DFT results

| Formula | Space group | Theory | Result | measured |
|---|---|---|---|---|
| AcCdAsSe | Pmmn | r²SCAN | electronic permittivity by r2SCAN 9.06 | - |
| B5CNa | P4mm | r²SCAN | density 2.21 g/cm³; energy above competing phases 11 meV/atom; cohesive energy 5.85 eV/atom | - |
| Cd3O4Zn | Pmn21 | HSE | computed band gap 0.78 eV | Cd3O4Zn (alloy, Fm-3m): optical gap = 2.8 eV |
| Ca7Cu7F32TlY | P2 | r²SCAN+U | volume 13.7 Å³/atom | - |